Calculated properties

AlKSi (space group P-6m2, No. 187)
functional: DFT-PBEsol
remark: doubtful: two programs disagree under PBEsol
direction-averaged lattice contribution to the thermal conductivity at room temperature: 6.994 W/m-K
lattice thermal conductivity κ_⊥ (normal to c) at room temperature: 9.359 W/m-K
phonon thermal conductivity along the c-axis at room temperature: 2.265 W/m-K
average κ_L at room temperature (isotopically pure): 7.101 W/m-K

zinc-blende AlAs (space group F-43m, No. 216)
functional: DFT (r2SCAN)
direction-averaged lattice contribution to the thermal conductivity at room temperature: 101.6 W/m-K
average κ_L at room temperature (isotopically pure): 101.6 W/m-K
experimental value: thermal conductivity 84 W/(m K) (bulk, approximate value)

ordered MgS0.5Se0.5 (space group I-42d, No. 122)
functional: PET-OMAD-S+D3(BJ) (machine-learned potential)
direction-averaged lattice contribution to the thermal conductivity at room temperature: 7.110 W/m-K
lattice thermal conductivity κ_⊥ (normal to c) at room temperature: 7.144 W/m-K
phonon thermal conductivity along the c-axis at room temperature: 7.041 W/m-K
average κ_L at room temperature (isotopically pure): 7.331 W/m-K

TiSiC2 (space group R3m, No. 160), P = 3 GPa
functional: PET-OMat-S (machine-learned potential)
direction-averaged lattice contribution to the thermal conductivity at room temperature: 86.99 W/m-K
lattice thermal conductivity κ_⊥ (normal to c) at room temperature: 103.8 W/m-K
phonon thermal conductivity along the c-axis at room temperature: 53.48 W/m-K
average κ_L at room temperature (isotopically pure): 94.47 W/m-K

AlGaAsSb (space group Pmm2, No. 25), P = 1.5 GPa
functional: PET-OMat-S (machine-learned potential)
direction-averaged lattice contribution to the thermal conductivity at room temperature: 29.55 W/m-K
average κ_L at room temperature (isotopically pure): 29.99 W/m-K

GaInPSb (space group R3m, No. 160)
functional: PET-OMat-S (machine-learned potential)
remark: metallic, and in good metals electrons carry most of the heat; the lattice part leaves out scattering by electrons, so may be too high
direction-averaged lattice contribution to the thermal conductivity at room temperature: 3.236 W/m-K
lattice thermal conductivity κ_⊥ (normal to c) at room temperature: 3.258 W/m-K
phonon thermal conductivity along the c-axis at room temperature: 3.193 W/m-K
average κ_L at room temperature (isotopically pure): 3.250 W/m-K

GaBNP (space group P3m1, No. 156), (0001) biaxial strain, ε = -1.2%
functional: PET-OMat-S (machine-learned potential)
direction-averaged lattice contribution to the thermal conductivity at room temperature: 123.8 W/m-K
lattice thermal conductivity κ_⊥ (normal to c) at room temperature: 146.4 W/m-K
phonon thermal conductivity along the c-axis at room temperature: 78.44 W/m-K
average κ_L at room temperature (isotopically pure): 132.4 W/m-K

zinc-blende LiF (space group F-43m)
functional: DFT-PBEsol
direction-averaged lattice contribution to the thermal conductivity at room temperature: 30.72 W/m-K
average κ_L at room temperature (isotopically pure): 30.97 W/m-K
experimental value: LiF (Fm-3m): thermal conductivity 10 W/(m K) (273 K, isotopically pure 7Li)

Ag2SiS3 (space group Cmc21, No. 36)
functional: DFT-PBEsol
remark: doubtful
direction-averaged lattice contribution to the thermal conductivity at room temperature: 0.513 W/m-K
average κ_L at room temperature (isotopically pure): 0.515 W/m-K

PdRb2Se2 (space group Immm, No. 71)
functional: PET-OMAD-S (machine-learned potential)
direction-averaged lattice contribution to the thermal conductivity at room temperature: 1.608 W/m-K
average κ_L at room temperature (isotopically pure): 1.623 W/m-K

BeO (space group P63/m, No. 176), P = 1.5 GPa
functional: PET-OMat-S+D3(BJ) (machine-learned potential)
direction-averaged lattice contribution to the thermal conductivity at room temperature: 95.82 W/m-K
lattice thermal conductivity κ_⊥ (normal to c) at room temperature: 63.07 W/m-K
phonon thermal conductivity along the c-axis at room temperature: 161.3 W/m-K
average κ_L at room temperature (isotopically pure): 96.14 W/m-K
experimental value: BeO (P63mc) at ambient pressure: thermal conductivity 250 W/(m K) (substrate), thermal conductivity 220 W/(m K); BeO (bromellite, P63mc) at ambient pressure: thermal conductivity 370 W/(m K) (in the basal plane)

ordered ZnTe0.75Se0.25 (space group P-43m, No. 215)
functional: DFT (r2SCAN)
direction-averaged lattice contribution to the thermal conductivity at room temperature: 12.65 W/m-K
average κ_L at room temperature (isotopically pure): 13.11 W/m-K

AlB3N4 (space group P-4m2)
functional: PET-OMAD-S (machine-learned potential)
direction-averaged lattice contribution to the thermal conductivity at room temperature: 189.4 W/m-K
lattice thermal conductivity κ_⊥ (normal to c) at room temperature: 222.9 W/m-K
phonon thermal conductivity along the c-axis at room temperature: 122.5 W/m-K
average κ_L at room temperature (isotopically pure): 209.3 W/m-K

Ga2InAs3 (space group Imm2, No. 44)
functional: PET-OMat-S (machine-learned potential)
direction-averaged lattice contribution to the thermal conductivity at room temperature: 14.91 W/m-K
average κ_L at room temperature (isotopically pure): 15.00 W/m-K

CuKTe (space group P63/mmc, No. 194)
functional: PET-OMat-S+D3(BJ) (machine-learned potential)
direction-averaged lattice contribution to the thermal conductivity at room temperature: 2.705 W/m-K
lattice thermal conductivity κ_⊥ (normal to c) at room temperature: 3.449 W/m-K
phonon thermal conductivity along the c-axis at room temperature: 1.219 W/m-K
average κ_L at room temperature (isotopically pure): 2.737 W/m-K

NaCsS (space group P4/nmm, No. 129)
functional: PET-OMAD-S (machine-learned potential)
direction-averaged lattice contribution to the thermal conductivity at room temperature: 1.226 W/m-K
lattice thermal conductivity κ_⊥ (normal to c) at room temperature: 1.354 W/m-K
phonon thermal conductivity along the c-axis at room temperature: 0.972 W/m-K
average κ_L at room temperature (isotopically pure): 1.227 W/m-K

ordered Mg0.5Zn0.5O (space group P-4m2, No. 115), P = 1.5 GPa
functional: DFT (r2SCAN)
direction-averaged lattice contribution to the thermal conductivity at room temperature: 46.38 W/m-K
lattice thermal conductivity κ_⊥ (normal to c) at room temperature: 50.84 W/m-K
phonon thermal conductivity along the c-axis at room temperature: 37.45 W/m-K
average κ_L at room temperature (isotopically pure): 50.92 W/m-K

B3 MgTe, +1% axial strain in the [110] direction
functional: PET-OMAD-S (machine-learned potential)
direction-averaged lattice contribution to the thermal conductivity at room temperature: 9.854 W/m-K
average κ_L at room temperature (isotopically pure): 10.16 W/m-K

ordered Mg0.75Zn0.25O (space group Pm-3m, No. 221), (001) biaxial strain, ε = -1%
functional: PET-MAD-S 1.6 (machine-learned potential)
direction-averaged lattice contribution to the thermal conductivity at room temperature: 22.03 W/m-K
lattice thermal conductivity κ_⊥ (normal to c) at room temperature: 22.98 W/m-K
phonon thermal conductivity along the c-axis at room temperature: 20.14 W/m-K
average κ_L at room temperature (isotopically pure): 22.99 W/m-K

fluorite-type SrCl2 (space group Fm-3m)
functional: PET-MAD-S 1.6+D3(BJ) (machine-learned potential)
direction-averaged lattice contribution to the thermal conductivity at room temperature: 3.029 W/m-K
average κ_L at room temperature (isotopically pure): 3.052 W/m-K
experimental value: thermal conductivity 2.11 W/(m K) (ceramic, 300 K, hot-pressed, impure, corrected for 3 vol% TiO2 opacifier)

MgPt3O6 (space group Cmmm, No. 65)
functional: PET-OMat-S+D3(BJ) (machine-learned potential)
direction-averaged lattice contribution to the thermal conductivity at room temperature: 34.37 W/m-K
average κ_L at room temperature (isotopically pure): 34.87 W/m-K

1T-SnSe2 (space group P-3m1, No. 164), P = 4 GPa
functional: PET-MAD-S 1.6+D3(BJ) (machine-learned potential)
direction-averaged lattice contribution to the thermal conductivity at room temperature: 6.235 W/m-K
lattice thermal conductivity κ_⊥ (normal to c) at room temperature: 7.910 W/m-K
phonon thermal conductivity along the c-axis at room temperature: 2.887 W/m-K
average κ_L at room temperature (isotopically pure): 6.374 W/m-K
experimental value: SnSe2 (P-3m1) at ambient pressure: thermal conductivity 0.9 W/(m K) (single crystal, along c, 300 K, laser flash), thermal conductivity 6.9 W/(m K) (single crystal, in the basal plane, 300 K, laser flash)

GeSi2 (space group P-3m1, No. 164)
functional: PET-OMat-S (machine-learned potential)
direction-averaged lattice contribution to the thermal conductivity at room temperature: 65.04 W/m-K
lattice thermal conductivity κ_⊥ (normal to c) at room temperature: 72.12 W/m-K
phonon thermal conductivity along the c-axis at room temperature: 50.89 W/m-K
average κ_L at room temperature (isotopically pure): 74.61 W/m-K

rock-salt SrS
functional: DFT (r2SCAN)
direction-averaged lattice contribution to the thermal conductivity at room temperature: 13.31 W/m-K
average κ_L at room temperature (isotopically pure): 13.43 W/m-K